{"formula": "VW2PtS8", "sg": "P3m1, no. 156", "case": "at a pressure of 1 GPa", "xc": "PBE+D3(BJ)", "unit-cell parameter a [Å]": 3.176, "c-axis lattice parameter [Å]": 23.30, "calculated density [g/cm3]": 7.101, "nearest-neighbor distance averaged over all atoms [Å]": 2.390, "avg. NN distance at the Pt site (6 neighbors) [Å]": 2.425}
{"formula": "MnO2", "sg": "P42nm", "xc": "DFT-PBE", "orientationally averaged effective hole mass (harmonic average) [m_e]": 2.109, "largest local magnetic moment (spin contribution) [Bohr magnetons]": 2.514, "experimental value": "MnO2 (P42/mnm): ordered moment 2.34 μB (for Mn)"}
{"formula": "TiSi2-type RuAl2", "case": "+2% uniaxial deformation along [100], cell otherwise fixed", "xc": "DFT (LDA)", "remark": "doubtful: the gap is so narrow that the bands may be crossed or inverted", "calculated band-gap energy [eV]": 0.13, "experimental value": "unstrained RuAl2 (Fddd): band gap 0.3 eV (polycrystal, 95% dense, Arrhenius fit of resistivity above 500 K)"}
{"formula": "HfZrSi2O8", "sg": "Pmm2, no. 25", "case": "in the unit cell of HfZrTi2O8", "xc": "PBE+D3(BJ)", "nearest-neighbor distance averaged over all atoms [Å]": 1.944, "avg. NN distance at the Si site (4 neighbors) [Å]": 1.896}
{"formula": "InGaSeS", "sg": "P3m1, no. 156", "case": "at a pressure of 3 GPa", "xc": "hybrid DFT (HSE06)", "calculated band-gap energy [eV]": 1.61}
{"formula": "CoV2", "sg": "Fm-3m", "xc": "DFT-PBE", "mean atomic volume [Å³ per atom]": 14.3}
{"formula": "CdMgSTe", "sg": "R3m, no. 160", "case": "+3% biaxial strain parallel to (10-10), zero out-of-plane strain", "xc": "HSE06@PBE", "calculated Eg^dir [eV]": 1.214}
{"formula": "MgTiO3", "sg": "R-3, no. 148", "case": "in the unit cell of MgSnO3", "xc": "DFT (r2SCAN)", "remark": "doubtful", "orientationally averaged effective hole mass (harmonic average) [m_e]": 2.235}
{"formula": "LiVI4", "case": "sheet", "xc": "AM05", "remark": "not the ground state", "work function φ [eV]": 5.19}
{"formula": "Sr2MgWO6", "sg": "I4/m", "case": "-2% biaxial strain in the (001) plane", "xc": "DFT-PBE", "strain along the (001) plane normal [%]": 1.708}
{"formula": "MgAg2SiS4", "sg": "I-4", "case": "+1.5% biaxial strain in the (001) plane", "xc": "DFT-PBEsol", "mean atomic volume [Å³ per atom]": 21.2}
{"formula": "HfZrNb4N6", "sg": "C2/m, no. 12", "xc": "DFT-PBEsol", "calculated density [g/cm3]": 9.214, "nearest-neighbor distance averaged over all atoms [Å]": 2.176, "unit-cell parameter a [Å]": 10.01, "length of lattice vector b [Å]": 4.406, "c-axis lattice parameter [Å]": 6.240, "β angle of the conventional unit cell [degrees]": 108.1}
{"formula": "RuCo2PtSi8", "sg": "R3m, no. 160", "case": "-2% (0001) biaxial strain", "xc": "DFT-PBE", "unit-cell parameter a [Å]": 3.782, "c-axis lattice parameter [Å]": 40.89, "calculated density [g/cm3]": 6.280, "nearest-neighbor distance averaged over all atoms [Å]": 2.336, "shortest center-to-vertex distance in the Co coordination polyhedron [Å]": 2.248, "distance from cobalt to the furthest atom in its first coordination sphere [Å]": 2.354}
{"formula": "Ni3Pb2S2", "sg": "R-3m", "case": "+2% biaxial strain in the (0001) plane", "xc": "DFT (r2SCAN)", "unit-cell parameter a [Å]": 5.744, "c-axis lattice parameter [Å]": 13.38, "calculated density [g/cm3]": 8.532, "nearest-neighbor distance averaged over all atoms [Å]": 2.353, "shortest center-to-vertex distance in the S coordination polyhedron [Å]": 2.165, "distance from sulfur to the furthest atom in its first coordination sphere [Å]": 2.165, "experimental value": "unstrained Ni3Pb2S2 (shandite (β), R-3m): a = 5.576, c = 13.658 Å (298 K); unstrained Ni3Pb2S2 (β, shandite, R-3m): density 8.867 g/cm³ (X-ray)"}
{"formula": "YInN2", "sg": "R-3m, no. 166", "case": "at a pressure of 1.5 GPa", "xc": "HSE06@PBE", "calculated Eg^dir [eV]": 3.136}
{"formula": "K4ZnBiAs", "sg": "R3m", "case": "+0.5% biaxial strain in the (10-10) plane", "xc": "DFT (r2SCAN)", "mean atomic volume [Å³ per atom]": 40.9}
{"formula": "Ru3Cu4Al3", "sg": "Pm, no. 6", "case": "at a pressure of 10 GPa", "xc": "DFT (LDA)", "calculated band-gap energy [eV]": 0.00}
{"formula": "PtReS4", "sg": "P2/m, no. 10", "xc": "rev-vdW-DF2", "calculated density [g/cm3]": 7.814, "nearest-neighbor distance averaged over all atoms [Å]": 2.394, "unit-cell parameter a [Å]": 5.123, "length of lattice vector b [Å]": 3.339, "c-axis lattice parameter [Å]": 6.334, "β angle of the conventional unit cell [degrees]": 92.22}
{"formula": "face-centered cubic Pd", "xc": "DFT-PBEsol", "mean atomic volume [Å³ per atom]": 14.6, "experimental value": "volume 14.75 Å³/atom (diffraction)"}
{"formula": "Sn3As2", "sg": "Pn-3m, no. 224", "xc": "DFT-PBEsol", "calculated band-gap energy [eV]": 0.00}
{"formula": "ordered W0.25Mo0.75Te2", "sg": "Pmm2, no. 25", "xc": "rVV10", "min. optical phonon freq. at Γ (imag. as negative) [cm⁻¹]": 22.37}
{"formula": "CoCuAl4O8", "sg": "F-43m, no. 216", "xc": "MACE-MPA-0 (machine-learned potential)", "bulk modulus B [GPa]": 175}
{"formula": "GeSb2STe3", "case": "sheet", "xc": "HSE03", "remark": "doubtful", "VBM depth below vacuum [eV]": 5.17}
{"formula": "MnCoNi2", "sg": "Pmmm, no. 47", "case": "+1% uniaxial deformation along [001], cell otherwise fixed", "xc": "DFT-PBEsol", "net magnetization [μB/atom]": 0.00}